According to HSE06, N$_2$SZr$_2$ (space group I4/mmm, tetragonal) has a theoretical E$_{gap}$ of 2.11 eV. Experimentally, N2SZr2 (P63/mmc) has an optical gap of 2.9 eV (film, nanostructure, 99 nm, ellipsometry).
At the HSE06 level, ferroelectric orthorhombic zirconium oxide ((010) in-plane biaxial strain of -1%) shows a theoretical E$_{gap}$ of 5.52 eV. Experimentally, unstrained ZrO2 (P21/c) has a band gap of 5.5 eV.
According to DD-r2SCANH, Y2SSe2 (space group Immm) has a theoretical E$_{gap}$ of 2.26 eV.
At the LDA level, CrB-type scandium monosilicide (ε_[010] = -1%, uniaxial) shows a theoretical E$_{gap}$ of 0.00 eV. When unstrained ScSi (Cmcm) is measured, the band gap is 0 eV (metallic, no gap).
According to CAM-B3LYP, BaMg$_3$Te$_4$ (space group Pm$\bar{3}$m, cubic) has a theoretical E$_{gap}$ of 2.82 eV.
At the PBEsol level, Br$_6$NaRh (space group R$\bar{3}$, rhombohedral) shows a theoretical E$_{gap}$ of 0.00 eV.
At the HSE06 level, Al$_4$GaInPd$_4$ (space group C2/m, monoclinic) (at p = 6 GPa) shows a theoretical E$_{gap}$ of 0.00 eV.
At the HSE06 level, hexagonal zinc telluride (space group P6$_3$mc, hexagonal) (uniaxial strain ∥ [11$\bar{2}$0]: +1.5%, transverse dimensions constant) shows a theoretical E$_{gap}$ of 2.16 eV. Measurements on ZnTe (P63mc) find a band gap of 2.3 eV (nanostructure, micro-photoluminescence of single nanowires at room temperature).
At the PBEsol level, HfV2Si6 (space group C222) shows a theoretical E$_{gap}$ of 0.00 eV.
According to revPBE0, Ge$_2$O$_6$Zr (space group P$\bar{3}$1m, trigonal) has a theoretical E$_{gap}$ of 6.14 eV.
According to HSE06, Cd$_4$SnTe$_5$ (space group Immm, orthorhombic) (in the Pb$_4$SnTe$_5$ lattice) has a theoretical E$_{gap}$ of 0.00 eV.
According to PBEsol, SrGeF6 (space group Fm-3m) (+2.4% biaxial strain in the (111) plane, other dimensions held) has a theoretical E$_{gap}$ of 6.04 eV.